DFT results

With PBEsol, we obtain for In7As4Sb3 in R3m an elastic constant C44 of 20.28 GPa, a Poisson's ratio (Hill average) of 0.303, a Vickers hardness (empirical estimate) of 3.346 GPa, a longitudinal speed of sound in a polycrystal of 3.729 km/s, a transverse speed of sound in a polycrystal of 1.983 km/s and an elastic Debye temperature of 210.2 K. Calculations on pyrophyllite dehydroxylate (Al2Si4O11) with SevenNet-l3i5+D3(BJ) (machine-learned potential) yield a volume of 13.1 Å³/atom. Experimentally, it has a volume of 13.06 Å³/atom (diffraction). With PBEsol, we obtain for A-type La2O3 (+1% strain applied along the [1-100] axis) a volume of 16.0 Å³/atom. Measurements on unstrained La2O3 (Ia-3) find a volume of 18.62 Å³/atom (diffraction). Calculations on WRu2Ir in P4/mmm with BEEF-vdW yield a formation energy of -0.17 eV/atom. With PBEsol, we obtain for MgCd4S5 in R3m a calculated smallest direct gap of 1.260 eV. Calculations on In3AlP4 in R3m (+0.75% shear strain between [11-20] and [0001]) with PBEsol (remark: without LO-TO splitting) yield a highest zone-center phonon of 429 cm-1. Calculations on In2PSb in C2/m with BEEF-vdW yield a bulk modulus of 50 GPa. Calculations on LiGaSSe in I2_12_12_1 (under biaxial strain of -2% in the (010) plane) with r2SCAN yield a calculated smallest direct gap of 3.210 eV.